{"formula": "orthorhombic LiBiMgO₄", "sg": "Imma", "xc": "HSE", "calculated smallest valence-to-conduction band separation at the same k-point [eV]": 2.64, "calculated energy gap including spin-orbit interaction [eV]": 2.66, "calculated lowest direct energy gap with spin–orbit effects [eV]": 2.66}
{"formula": "hexagonal K₄Na₂SbAs", "sg": "P6̄m2", "xc": "HSE", "calculated smallest valence-to-conduction band separation at the same k-point [eV]": 0.81, "calculated energy gap including spin-orbit interaction [eV]": 0.64, "calculated lowest direct energy gap with spin–orbit effects [eV]": 0.64}
{"formula": "orthorhombic Hg₂CdSeS₂", "sg": "Cmc2₁", "xc": "GW (G₀W₀@HSE06)", "calculated smallest valence-to-conduction band separation at the same k-point [eV]": 1.09, "quasiparticle weight at the valence band maximum": 0.75, "quasi-particle pole strength at the conduction band bottom": 0.79, "calculated energy gap including spin-orbit interaction [eV]": 1.06, "calculated lowest direct energy gap with spin–orbit effects [eV]": 1.06}
{"formula": "rhombohedral K₃Na₃CdBr₈", "sg": "R3̄m", "xc": "r2SCAN+rVV10", "calculated smallest valence-to-conduction band separation at the same k-point [eV]": 3.96}
{"formula": "orthorhombic BaDyCuTe₃", "sg": "Cmcm", "xc": "HSE", "remark": "4f levels left out", "calculated smallest valence-to-conduction band separation at the same k-point [eV]": 1.44, "calculated energy gap including spin-orbit interaction [eV]": 0.90, "calculated lowest direct energy gap with spin–orbit effects [eV]": 1.27}
{"formula": "KNaCoO3", "sg": "C2/c", "xc": "HSE", "calculated smallest valence-to-conduction band separation at the same k-point [eV]": 2.35}
{"formula": "orthorhombic Ba₂SrF₆", "sg": "Immm", "xc": "GW (G₀W₀@r2SCAN)", "calculated smallest valence-to-conduction band separation at the same k-point [eV]": 10.58, "quasiparticle weight at the valence band maximum": 0.80, "quasi-particle pole strength at the conduction band bottom": 0.89, "calculated energy gap including spin-orbit interaction [eV]": 10.54, "calculated lowest direct energy gap with spin–orbit effects [eV]": 10.57}
{"formula": "C2H8AsNO6", "sg": "P21/c", "xc": "HSE", "calculated smallest valence-to-conduction band separation at the same k-point [eV]": 6.35, "calculated energy gap including spin-orbit interaction [eV]": 6.31}
{"formula": "beta-titanium phosphate dihydrogen phosphate", "xc": "HSE", "calculated smallest valence-to-conduction band separation at the same k-point [eV]": 4.66, "calculated energy gap including spin-orbit interaction [eV]": 4.62}
{"formula": "tetragonal Al₂TeS₄", "sg": "I4/m", "xc": "HSE", "calculated smallest valence-to-conduction band separation at the same k-point [eV]": 2.93, "calculated energy gap including spin-orbit interaction [eV]": 2.51, "calculated lowest direct energy gap with spin–orbit effects [eV]": 2.81}
{"formula": "rhombohedral BiPuCl₆", "sg": "R3̄", "xc": "HSE", "calculated smallest valence-to-conduction band separation at the same k-point [eV]": 3.51}
{"formula": "orthorhombic SbO(AsO₄)", "sg": "P2₁2₁2₁", "xc": "HSE", "calculated smallest valence-to-conduction band separation at the same k-point [eV]": 3.99, "calculated energy gap including spin-orbit interaction [eV]": 3.97, "calculated lowest direct energy gap with spin–orbit effects [eV]": 4.00}
{"formula": "triclinic C₁₅H₁₃Cl₃N₄O₃S", "sg": "P1̄", "xc": "r2SCAN+rVV10", "calculated smallest valence-to-conduction band separation at the same k-point [eV]": 2.55}
{"formula": "rhombohedral TlRu(SO₄)₂", "sg": "R3̄", "xc": "HSE", "calculated smallest valence-to-conduction band separation at the same k-point [eV]": 2.73}
{"formula": "CaEuH2Br2", "sg": "P4mm", "xc": "r²SCAN", "calculated smallest valence-to-conduction band separation at the same k-point [eV]": 0.98}
{"formula": "monoclinic V₂WO₈", "sg": "Cm", "xc": "HSE", "calculated smallest valence-to-conduction band separation at the same k-point [eV]": 3.00, "calculated energy gap including spin-orbit interaction [eV]": 2.67, "calculated lowest direct energy gap with spin–orbit effects [eV]": 3.00}
{"formula": "monoclinic RbAuS₃", "sg": "C2/c", "xc": "r2SCAN+rVV10", "calculated smallest valence-to-conduction band separation at the same k-point [eV]": 2.25, "calculated energy gap including spin-orbit interaction [eV]": 2.08}
{"formula": "monoclinic RhBiP", "sg": "P2₁/c", "xc": "HSE", "calculated smallest valence-to-conduction band separation at the same k-point [eV]": 0.20, "calculated energy gap including spin-orbit interaction [eV]": 0.13, "calculated lowest direct energy gap with spin–orbit effects [eV]": 0.16}
{"formula": "triclinic ZnCoGe₂O₆", "sg": "P1̄", "xc": "HSE", "calculated smallest valence-to-conduction band separation at the same k-point [eV]": 3.01}
{"formula": "Tl5AsBr8", "sg": "F-43m", "xc": "HSE", "calculated smallest valence-to-conduction band separation at the same k-point [eV]": 2.69, "calculated energy gap including spin-orbit interaction [eV]": 2.46, "calculated lowest direct energy gap with spin–orbit effects [eV]": 2.59}
{"formula": "tetragonal Cs₂PdI₂Br₄", "sg": "I4/mmm", "xc": "HSE", "calculated smallest valence-to-conduction band separation at the same k-point [eV]": 1.42, "calculated energy gap including spin-orbit interaction [eV]": 0.98, "calculated lowest direct energy gap with spin–orbit effects [eV]": 1.35}
{"formula": "AgScPuS4", "sg": "Imma", "xc": "HSE", "calculated smallest valence-to-conduction band separation at the same k-point [eV]": 1.46}
{"formula": "BaSrP2O7", "sg": "Pnma", "xc": "HSE", "calculated smallest valence-to-conduction band separation at the same k-point [eV]": 6.99, "calculated energy gap including spin-orbit interaction [eV]": 6.99}
{"formula": "Zn5In2S8", "sg": "I-4m2", "xc": "GW (G₀W₀@r2SCAN)", "calculated smallest valence-to-conduction band separation at the same k-point [eV]": 2.96, "quasiparticle weight at the valence band maximum": 0.77, "quasi-particle pole strength at the conduction band bottom": 0.81, "calculated energy gap including spin-orbit interaction [eV]": 2.95, "calculated lowest direct energy gap with spin–orbit effects [eV]": 2.95, "lab value": "Zn5In2S8 (P3m1): band gap 2.88 eV (powder, diffuse reflectance)"}
{"formula": "W3MoTe4Se4", "sg": "P3m1", "xc": "HSE", "calculated smallest valence-to-conduction band separation at the same k-point [eV]": 0.90, "calculated energy gap including spin-orbit interaction [eV]": 0.59, "calculated lowest direct energy gap with spin–orbit effects [eV]": 0.59}
{"formula": "orthorhombic La₃PuO₈", "sg": "Cmcm", "xc": "HSE", "calculated smallest valence-to-conduction band separation at the same k-point [eV]": 3.03}
{"formula": "C24H38N4NiO4P2S4", "sg": "P-1", "xc": "r2SCAN+rVV10", "calculated smallest valence-to-conduction band separation at the same k-point [eV]": 0.99}
{"formula": "Tl2ZnGeCl6", "sg": "R-3", "xc": "r2SCAN+rVV10", "calculated smallest valence-to-conduction band separation at the same k-point [eV]": 2.95, "calculated energy gap including spin-orbit interaction [eV]": 2.27}
{"formula": "monoclinic C₅H₇BClNO₂", "sg": "Pc", "xc": "r2SCAN+rVV10", "calculated smallest valence-to-conduction band separation at the same k-point [eV]": 3.61}
{"formula": "triclinic Tl₂PbCrCl₆", "sg": "P1̄", "xc": "r2SCAN+U+rVV10", "calculated smallest valence-to-conduction band separation at the same k-point [eV]": 1.37, "calculated energy gap including spin-orbit interaction [eV]": 1.26}
{"formula": "PtO2", "sg": "R-3m", "xc": "HSE", "calculated smallest valence-to-conduction band separation at the same k-point [eV]": 3.64, "calculated energy gap including spin-orbit interaction [eV]": 3.10, "calculated lowest direct energy gap with spin–orbit effects [eV]": 3.58, "lab value": "PtO2 (P-3m1): band gap 1.8 eV (nanostructure, quoted from Jin et al.)"}
{"formula": "CsHg2AlS4", "sg": "I222", "xc": "HSE", "calculated smallest valence-to-conduction band separation at the same k-point [eV]": 2.84, "calculated energy gap including spin-orbit interaction [eV]": 2.81, "calculated lowest direct energy gap with spin–orbit effects [eV]": 2.84}